First-principles data

MnAlSn in Pnma (+1.6% equibiaxial strain in (001), other strain components zero) was studied in optB88-vdW, where its computed band gap equals 0.42 eV. AlVO4 in F-43m (-1% biaxial strain in the (001) plane) was studied in DD-RSH-CAM, where its computed band gap equals 8.22 eV. Be5SSe4 in R3m was studied in DD-RSH-CAM, where its computed band gap equals 3.90 eV. Within HSE06, SrInAlTe2Se2 in Pnc2 is found to have a computed band gap of 1.88 eV. Within revM11, In<sub>3</sub>GaN<sub>2</sub>As<sub>2</sub> in Cm (-0.5% biaxial strain parallel to (010)) is found to have a computed band gap of 4.31 eV. In2Ga3AsBi4 in R3m (on the lattice of In2Ga3AsSb4) was studied in r2SCAN, where its computed band gap equals 0.00 eV. fluorite-type LuH<sub>2</sub> in Fm-3m (shear strain of +1.5% between the [001] and [110] directions) was studied in HSE06, where its computed band gap equals 0.00 eV. In experiments on unstrained LuH2 (cubic fluorite, Fm-3m), the band gap is 0 eV (metallic, no gap). AgAlSnTe3S in P1 was studied in PBEsol, where its computed band gap equals 0.70 eV. Within HISS+SOC, Ge<sub>2</sub>As<sub>2</sub>S<sub>2</sub>Te<sub>3</sub> in R3m is found to have a computed band gap of 0.17 eV. Within DD-r2SCANH, zinc-blende CdS is found to have a computed band gap of 2.60 eV. In experiments on it, the band gap is 2.42 eV (sphalerite, 298 K). Mg<sub>6</sub>S<sub>2</sub>Te<sub>3</sub>Se in Cm was studied in LDA, where its computed band gap equals 1.27 eV. CaMnSi<sub>2</sub>O<sub>6</sub> in R-3 (-3% [11-20] uniaxial strain) was studied in HSE06, where its computed band gap equals 3.30 eV. L12 Pt<sub>3</sub>In (+1.6% equibiaxial strain in (111), other strain components zero) was studied in LDA, where its computed band gap equals 0.00 eV. In experiments on unstrained Pt3In (Cu3Au type, Pm-3m), the band gap is 0 eV (a metal, no gap). Within DD-RSH-CAM, YFI2 in P63/mmc (-1.5% biaxial strain in the (11-20) plane) is found to have a computed band gap of 4.34 eV. Within B1WC, KLiCdS<sub>2</sub> in I-4m2 (lattice fixed to that of KLiZnS<sub>2</sub>) is found to have a computed band gap of 3.25 eV. Within r2SCAN+rVV10, PtCu<sub>3</sub> in Pm-3m (+3% [110] uniaxial strain) is found to have a computed band gap of 0.00 eV. In the lab, unstrained PtCu3 (ordered L1_2, Pm-3m) shows a band gap of 0 eV (metallic, no gap).